TaVO4 (P-4m2) | DFT-r2SCAN | highest spin moment of any atom: 1.861 μB
NiY3Si2 (Pnma) | DFT-PBE | highest spin moment of any atom: 0.000 μB
MnBaO3 (P6_3mc) | LDA+U | highest spin moment of any atom: 2.972 μB; vs lab value: MnBaO3 (hexagonal, P63/mmc): ordered moment = 3 μB (for Mn, 1.8 K)
VNa2GeO5 (P4/nmm) | DFT-r2SCAN | highest spin moment of any atom: 1.020 μB
FeMnSr2O6 (P4/mmm), under biaxial strain of +0.75% in the (001) plane | DFT-PBE | highest spin moment of any atom: 3.436 μB
Ga2MnS4 (I-4), antiferromagnetic order between adjacent (101) planes | DFT-PBEsol | highest spin moment of any atom: 4.012 μB | energy referenced to the solution from a ferromagnetic initial guess: -23.58 meV per Mn atom
Mn4O3F5 (Imm2) | DFT-r2SCAN | highest spin moment of any atom: 4.220 μB
Ga3Ni12Hf (P4/mmm), under biaxial strain of +2% in the (001) plane | DFT-PBE | highest spin moment of any atom: 0.004 μB
hexagonal MnSrO3 (P6_3/mmc) | DFT-PBE (remark: not the ground state) | highest spin moment of any atom: 2.593 μB; vs lab value: MnSrO3 (cubic perovskite, Pm-3m): ordered moment = 2.6 μB (for Mn)
MnSe (R-3m), under biaxial strain of -2% in the (11-20) plane | HSEsol | highest spin moment of any atom: 4.346 μB
MnLiO2 (P2/c), at 6 GPa | TPSS | highest spin moment of any atom: 3.090 μB; vs lab value: MnLiO2 (Pmmn): ordered moment = 3.69 μB (for Mn, at 11 K, by neutron diffraction, on a powder)
Zn2EuGe2 (I4/mmm), at 0.5 GPa | DFT-PBE | highest spin moment of any atom: 6.561 μB
CrF3 (R-3c), +3.6% biaxial strain in the (0001) plane, other dimensions held | DFT-PBE | highest spin moment of any atom: 2.833 μB; vs lab value: unstrained CrF3 (R-3c): ordered moment = 3 μB (for Cr, 4.2 K)
SrBiMnO4 (C2) | DFT-r2SCAN | highest spin moment of any atom: 3.760 μB
HgTm (Pm-3m) | DFT-r2SCAN | highest spin moment of any atom: 1.454 μB
CrTl2KF6 (Fm-3m) | PBE+U | highest spin moment of any atom: 2.910 μB
VMgPI (P4/mmm) | revPBE | highest spin moment of any atom: 2.589 μB
VSnS4 (P3m1), -2.25% biaxial strain in the (0001) plane | DFT (LDA) | highest spin moment of any atom: 1.068 μB
Na3LiV2O7 (C2221) | PBE+U | highest spin moment of any atom: 0.000 μB
Y3FeIr5 (R-3) | DFT-PBE | highest spin moment of any atom: 2.850 μB
HgMn2F6 (P4_2/mnm) | DFT-r2SCAN | highest spin moment of any atom: 4.610 μB
MnI2 (C2/m), -0.8% strain applied along the [010] axis | DFT (LDA) | highest spin moment of any atom: 4.345 μB | harmonic mean of the directional hole effective masses: 0.610 m_e | elastic strain energy: 0.329 meV/atom | uniaxial normal stress (compression negative): -0.423 GPa; vs lab value: unstrained MnI2 (trigonal, P-3m1): ordered moment = 4.6 μB (for Mn, 1.3 K)
Bi4Pt4GdLa3 (P-43m), +0.75% strain applied along the [001] axis | DFT-PBE | highest spin moment of any atom: 6.957 μB | elastic strain energy: 0.508 meV/atom | uniaxial normal stress (compression negative): 0.778 GPa
NiCaSrF6 (Aea2) | DFT-r2SCAN | highest spin moment of any atom: 1.770 μB
VK2O3 (Cmcm) | PBE+U | highest spin moment of any atom: 1.060 μB
Tl2FeF8 (P2_1/c) | DFT-r2SCAN | highest spin moment of any atom: 4.230 μB
V2CrCa2O9 (P2_1) | DFT-r2SCAN | highest spin moment of any atom: 1.030 μB
CrPSe4, two-dimensional crystal, biaxially strained in plane by +6% | MS2 | highest spin moment of any atom: 2.710 μB
Ba2NiSi2O7 (P21212) | PBE+U | highest spin moment of any atom: 1.810 μB
Ag5Eu (P6/mmm), under biaxial strain of +1% in the (0001) plane | DFT-PBE | highest spin moment of any atom: 6.613 μB | elastic strain energy: 1.187 meV/atom | average in-plane normal stress (+ tensile, − compressive): 0.931 GPa
Cr2Sr2BaO6 (I4/mmm) | DFT-r2SCAN | highest spin moment of any atom: 2.810 μB
Ti2Mn3Si3 (Ima2) | DFT-PBE | highest spin moment of any atom: 1.800 μB